MoPd8 (#139); r2SCAN; bulk modulus 201 GPa
Hf3AlN (#63); r2SCAN; net magnetic moment 0.00 μB per atom
NaSi2N3 (#36); AFQMC on cohesion (with the RPA's size correction); cohesive energy by AFQMC 5.41 eV per atom; share of the cohesive energy that comes from correlation 37.7 %
NaOCN (#160); r2SCAN; theoretical band gap 4.99 eV
ZnCrF5 (#15); DFT (HSE06); band gap of the HSE06 run from which G0W0 starts 4.75 eV
NaMgH3 (Pnma); r2SCAN; bulk modulus 41 GPa
Sr3SbBr3 (#221); r2SCAN; net magnetic moment 0.00 μB per atom
RaPd3P2 (C2/m); r2SCAN; formation energy -0.69 eV per atom
PbZrO4 (I41/a); r2SCAN; volume 12.2 Å³ per atom
Rh7Pt2 (#162); r2SCAN; volume 14.1 Å³ per atom
Ir2InB2 (I4/mmm); r2SCAN; volume 12.6 Å³ per atom
AcVO4 (I41/a); HSE06; theoretical band gap 4.88 eV
Na6OTe2 (#164); r2SCAN+rVV10; density 3.31 g/cm³; energy above competing phases 13 meV/atom; cohesive energy 2.81 eV/atom
CdSb2O6 (#162); GW (G0W0 from r2SCAN); theoretical band gap 4.05 eV [lab value: band gap 3.48 eV (powder, diffuse reflectance)]
NaCl-type ScSb; r2SCAN; density 5.44 g/cm³; energy above competing phases -209 meV/atom; cohesive energy 4.41 eV/atom; states at Fermi level 0.14 per eV per atom [lab value: cohesive energy 774 kJ/mol (heats of formation)]
SrInAl (Pnma); r2SCAN; net magnetic moment 0.00 μB per atom
Gd2CdSe4 (Fd-3m), (310) surface; r2SCAN+rVV10; surface energy 0.73 J/m²
LiCaBi (#62); r2SCAN; density 5.45 g/cm³; energy above competing phases -80 meV/atom; cohesive energy 2.95 eV/atom
Ag2SnTeSe2 (#9); r2SCAN+rVV10; density 5.91 g/cm³; energy above competing phases 47 meV/atom; cohesive energy 3.14 eV/atom
B2 TiZn(210) surface (#221); r2SCAN; surface energy 2.20 J/m²
Ti3MoIr2 (#65); r2SCAN; volume 15.0 Å³ per atom
ScNi4As2 (P42/mnm), (301) surface, no spin; r2SCAN; work function 4.32 eV
C2F6 (#12); r2SCAN+D4; volume 12.1 Å³ per atom
Fe2BiO (#141); r2SCAN; largest atomic moment 2.88 μB; magnetisation 0.00 T; size of the spin polarisation at Fermi level 0.00 %; lead of parallel spins over the best other order -88 meV per magnetic atom